Calculated properties

When Cu$_2$Co$_3$ (P3m1) (+2% biaxial strain in the (0001) plane, other dimensions held) is calculated with DFT (PBE), the average nearest-neighbor distance is 2.502 Å, the shortest Cu–X distance (X in the first shell) is 2.555 Å and the longest Cu bond length in the first coordination shell is 2.606 Å.
We ran RPBE on Mn4Ga3Al (Pmmm) (on the lattice of Ti4Ga3Al) and found that its magnetization M is 1.6 Bohr magnetons per atom.
When Nb$_3$WS$_7$Se (P3m1) is calculated with revTPSS (remark: doubtful), the average DOS within approximately ±0.4 eV of the Fermi level is 0.525 states/eV per atom.
When cubic BaZrO3 (Pm-3m) is calculated with DFT (r2SCAN) (remark: doubtful: it includes the strain energy of another functional's geometry), the formation enthalpy is -3.6 eV atom⁻¹. In the lab, it shows a formation enthalpy of -1780 kJ/mol (298 K, Barin's thermochemical tables).
We ran DFT (PBEsol) on PtNiAl2 (Pmn21) (-1% biaxial strain in the (100) plane) and found that its theoretical E$_g$ is 0.0 eV.
We ran HSE06@PBE on a sheet of GaSbSe$_2$Te (+4.5% biaxial strain in its plane) (remark: doubtful) and found that its ionization potential is 5.9 eV.
We ran MACE-MPA-0 (machine-learned potential) on PdCoFe$_2$ (Amm2) (remark: without LO-TO splitting) and found that its top zone-centre optical mode is 212 1/cm.
When Fe2CoNi (P2/m) is calculated with DFT (PBE), the average DOS within approximately ±0.2 eV of the Fermi level is 0.942 states/eV per atom, the average Fermi velocity is 2.733 10⁵ m/s, the spin polarization ratio near the Fermi energy is -67.34 % and the maximum spin magnetic moment on a single atom is 2.671 Bohr magnetons.
We ran SCAN on Sr2TiFeO6 (Fm-3m) (+3% uniaxial strain along [110], other dimensions held) (remark: doubtful: the run may have ended in a false, metastable or unconverged electronic or spin state) and found that its magnetization M is 0.3 Bohr magnetons per atom.
When BiCuBr$_2$I$_2$ (P2/m) (at 1.5 GPa) is calculated with DFT (LDA) (remark: doubtful: the gap is so narrow that the bands may be inverted), the CBM effective mass is 0.34 m_0.
When Ga$_2$AsSb (Pmc2$_1$) (-1% uniaxial strain along [100]) is calculated with DFT (PBE), the lattice parameter a is 4.181 Å, the b-axis length is 7.323 Å, the unit-cell parameter c is 6.959 Å, the density ρ is 5.240 g/cc, the average nearest-neighbor distance is 2.539 Å and the shortest As–X distance (X in the first shell) is 2.493 Å.
We ran PET-MAD-S 1.6+D3(BJ) (machine-learned potential) on ZrHf$_3$O$_8$ (P$\bar{4}$2m) (-2.4% biaxial strain in the (001) plane) and found that its average volume per atom is 11 Å^3/atom.
When LiSiNO (Pca21) (-1.2% uniaxial strain along [010]) is calculated with vdW-DF-C09, the average volume per atom is 10 Å^3/atom.
We ran PET-OMAD-S (machine-learned potential) on ZrWTaC3 (P3m1) and found that its formation enthalpy is -0.6 eV atom⁻¹.
When PbSnSTe (Pmn2$_1$) is calculated with GW (G0W0 from PBE), the theoretical smallest direct gap is 0.843 eV.
When Bi$_2$Sb$_2$Se$_3$Te$_3$ (Cm) (+3% biaxial strain in the (001) plane) is calculated with PET-MAD-S 1.6+D3(BJ) (machine-learned potential), the strain energy is 7.416 meV per atom and the half-trace of the in-plane stress tensor (compression negative) is 1.207 GPa.
We ran DFT (r2SCAN) on L10 FeNi (-1.5% biaxial strain in the (100) plane) and found that its magnetization M is 1.7 Bohr magnetons per atom. In the lab, unstrained Fe0.5Ni0.5 (alloy, Fm-3m) shows a saturation moment per atom of 1.65 μB (magnetisation).
When Sn2HfGeSi2N8 (Cm) (-0.8% uniaxial strain along [001]) is calculated with SevenNet-0+D3(BJ) (machine-learned potential), the strain energy is 0.642 meV per atom and the uniaxial tensile stress (negative in compression) is -2.333 GPa.
We ran DFT (r2SCAN) on ZnMg$_2$O$_3$ (P$\bar{3}$m1) (+1.6% uniaxial strain along [1-100]) and found that its average lateral strain is -0.349 %.
We ran PET-OMAD-S (machine-learned potential) on SbNb$_2$AsO$_{10}$ (Pm) (+3.6% biaxial strain in the (001) plane) and found that its strain energy is 30.25 meV per atom and its half-trace of the in-plane stress tensor (compression negative) is 10.03 GPa.
We ran MACE-MPA-0 (machine-learned potential) on Ag$_5$In$_3$O$_4$ (C2/m) and found that its arithmetic mean of the Voigt and Reuss shear moduli is 7.77 GPa and its Young's modulus (Voigt–Reuss–Hill average) is 21.81 GPa.
We ran DFT (PBEsol) on Sn$_3$SrBa$_2$O$_9$ (P4/mmm) (-3% biaxial strain in the (001) plane) and found that its lattice parameter a is 3.981 Å, its unit-cell parameter c is 12.55 Å, its density ρ is 7.201 g/cc, its average nearest-neighbor distance is 2.176 Å, its shortest Ba–X distance (X in the first shell) is 2.815 Å and its longest Ba bond length in the first coordination shell is 2.916 Å.
When a sheet of SnS (+3% biaxial strain in its plane) is calculated with DFT (LDA), the electron affinity χ is 3.6 eV.
We ran PET-OMat-S (machine-learned potential) on In4GaAl3N8 (Cm) and found that its average volume per atom is 13 Å^3/atom.
When CuPt-ordered Ga$_2$PAs is calculated with DFT (PBEsol) (remark: without LO-TO splitting), the top zone-centre optical mode is 350 1/cm.
When CaMnAsBi (I4/mmm) is calculated with PET-OMat-S (machine-learned potential), the minimum optical phonon frequency ω$_{min}$ at the Γ point (imaginary modes negative) is 39.68 1/cm.
When LiRbS$_2$ (P3m1) is calculated with GW (G0W0 from PBE), the theoretical smallest direct gap is 3.107 eV.
We ran PBE+D3(BJ) on Cd$_2$SeTe (R3m) (-2% biaxial strain in the (0001) plane) and found that its average volume per atom is 31 Å^3/atom.
When CdCu3S4 (P3m1) is calculated with DFT (PBEsol), the density ρ is 4.799 g/cc, the average nearest-neighbor distance is 2.268 Å, the lattice parameter a is 3.725 Å, the unit-cell parameter c is 24.83 Å and the mean Cu-site bond distance (CN = 4) is 2.250 Å.
When WP (P-6m2) is calculated with DFT (r2SCAN), the average DOS within approximately ±0.2 eV of the Fermi level is 0.386 states/eV per atom and the average Fermi velocity is 6.683 10⁵ m/s.
When a sheet of ScGe$_2$SbS$_5$ is calculated with DFT (PBE), the lattice parameter a is 3.833 Å, the average nearest-neighbor distance is 2.646 Å, the out-of-plane distance between the outermost atoms is 12.48 Å, the shortest Sb–X distance (X in the first shell) is 2.649 Å and the longest Sb bond length in the first coordination shell is 2.906 Å.
When RuNbN (P3m1) is calculated with DFT (PBEsol), the average volume per atom is 12 Å^3/atom.